Task: estimate the r²SCAN result for URh2Ga2 [Fmmm] (remark: doubtful).
Answer: θD from the mean sound velocity 271.2 K

Q: What does r²SCAN give for YSc2Ge4 [Immm]?
A: The formation energy is -0.76 eV atom⁻¹.

Task: estimate the HSE result for ThCu2Sb2 [P-3m1] (+1.5% biaxial strain in the (0001) plane).
Answer: theoretical bandgap 0.00 eV

Q: What does r²SCAN give for Ni8Zn [I4/mmm]?
A: The single-crystal elastic constant C13 is 166.9 GPa, the single-crystal elastic constant C33 is 281.2 GPa, the single-crystal elastic constant C44 is 134.2 GPa, the maximum spin magnetic moment on a single atom is 0.659 μB, the Poisson's ratio (Hill) is 0.299 and the vL (polycrystal) is 5.998 km s⁻¹.

Q: What does GGA-PBEsol give for Cr8N [P42/mnm]?
A: The formation energy is -0.10 eV atom⁻¹.

Task: estimate the HSE result for CsMg4SbAs2 [P4/mmm].
Answer: theoretical Eg^dir 1.598 eV, modulus of rigidity (Hill average) 14.92 GPa, polycrystalline Young's modulus (Hill) 37.58 GPa, single-crystal elastic constant C11 73.03 GPa, single-crystal elastic constant C12 11.16 GPa and single-crystal elastic constant C13 9.76 GPa

Task: estimate the GGA-PBEsol result for WAu4 [I4/m].
Answer: compression modulus 207 GPa

Task: estimate the rVV10 result for perchloronaphthalene [P21/c].
Answer: average volume per atom 17.8 Å³/atom
In experiments on C10Cl8 (P21/c), the volume is 17.53 Å³/atom (100 K, diffraction).

Task: estimate the HSE result for Pd3PtNi6 [Cm] (ordered, space group Cm, 41% unlike pairs) (remark: doubtful: it includes the strain energy of another functional's geometry).
Answer: ΔE relative to the Pm ordered structure (54% unlike pairs) -10.90 meV atom⁻¹

Q: What does LDA give for Ir3AgCu4 [Pmm2] (remark: doubtful: it includes the strain energy of another functional's geometry)?
A: The formation energy is 0.19 eV atom⁻¹.

Q: What does LDA give for Ti8Ir3Cu5 [P4mm]?
A: The electronic DOS in a window of about ±0.4 eV centered on the Fermi energy is 0.913 states/eV per atom.

Q: What does LDA give for W3Se2Te4 [P-6m2] (cell parameters taken from V3Se2Te4) (remark: doubtful: the gap is so narrow that the bands may be crossed or inverted)?
A: The theoretical bandgap is 0.07 eV.

Q: What does r²SCAN give for Pd5Ag2Se [I4mm]?
A: The minimum optical phonon frequency ω_min at the Γ point (imaginary modes negative) is 38.15 1/cm.

Task: estimate the HSEsol result for LiZrRhSi [F-43m].
Answer: compression modulus 169 GPa

Q: What does Vashishta (force field) give for coesite (silicon(IV) oxide)?
A: The average volume per atom is 11.8 Å³/atom.
In the lab, it shows a volume of 11.38 Å³/atom (diffraction).

Q: What does DD-PBE0 give for C5H11NO2 [P21/c] (pressurized to 6 GPa)?
A: The theoretical Eg^dir is 9.334 eV.

Q: What does HSE give for In2GaAlN4 [Imm2] (ε_biax = -1% in the (001) plane)?
A: The theoretical bandgap is 1.44 eV.

Task: estimate the GGA-PBEsol result for Sb2AsTe [C2/m] (ordered, space group P2/m, 50% unlike pairs) (remark: doubtful: a label or description may not fit the structure that was computed).
Answer: electronic DOS in a window of about ±0.4 eV centered on the Fermi energy 0.576 states/eV per atom and energy relative to the ordered R-3m structure 0.734 meV atom⁻¹

Task: estimate the GGA-PBEsol result for Co2Pt2NiAl5 [Amm2] (+2.4% [010] uniaxial strain, lateral dimensions fixed).
Answer: electronic DOS in a window of about ±0.2 eV centered on the Fermi energy 0.515 states/eV per atom, spin polarization ratio near the Fermi energy 4.80 %, strain energy per atom 6.805 meV atom⁻¹ and uniaxial stress (tension positive) 6.889 GPa

Task: estimate the HSE result for CdGeAs2 [Amm2].
Answer: theoretical bandgap 0.00 eV
In the lab, CdGeAs2 (I-42d) shows a band gap of 0.53 eV (0 K).

Q: What does GGA-PBEsol give for HfRuNiSi2 [Cccm]?
A: The electronic DOS in a window of about ±0.2 eV centered on the Fermi energy is 0.417 states/eV per atom.

Task: estimate the N12-SX result for Ga2Al2NAs3 [P-4m2] (ε_biax = +0.75% in the (001) plane).
Answer: theoretical Eg^dir 1.351 eV and median photon energy of the optical transitions 5.369 eV

Q: What does GGA-PBEsol give for SnMg2F6 [P-62m] (under uniaxial strain of +1% in the [0001] direction)?
A: The static εr is 13.1.

Q: What does HSE give for MnAu3Mg [P21/m] (cell parameters taken from MnAu3Al)?
A: The electronic DOS in a window of about ±0.2 eV centered on the Fermi energy is 0.278 states/eV per atom, the spin polarization ratio near the Fermi energy is -10.95 % and the maximum spin magnetic moment on a single atom is 4.465 μB.

Task: estimate the SCAN+rVV10 result for CaPtPdGe2 [I-4m2] (remark: doubtful: it includes the strain energy of another functional's geometry).
Answer: formation energy -0.87 eV atom⁻¹

Q: What does HSE give for Mn3Ni7 [C2/m] (remark: not the ground state)?
A: The magnetization M is 1.66 μB per atom.

Q: What does HSE give for LaTiTaO6 [P-31c]?
A: The unit cell dimension a is 5.206 Å, the c-axis length is 10.33 Å, the ρ_calc is 6.354 g/cm3 and the average nearest-neighbor distance is 2.014 Å.

Q: What does AM05 give for CsPbInBr5Cl [P1] (at 3 GPa)?
A: The theoretical bandgap is 2.34 eV.

Task: estimate the r²SCAN+rVV10 result for V2MoSe6 [P-1].
Answer: formation energy -0.71 eV atom⁻¹

Task: estimate the GGA-PBEsol result for MnIn12 [Im-3].
Answer: average volume per atom 24.1 Å³/atom

Task: estimate the GGA-PBEsol result for Nb2Co7 [C2/m].
Answer: average volume per atom 11.6 Å³/atom

Q: What does EAM (force field) give for TaTiCo2 [P4/mmm] (under uniaxial strain of -3% in the [001] direction)?
A: The average volume per atom is 14.1 Å³/atom.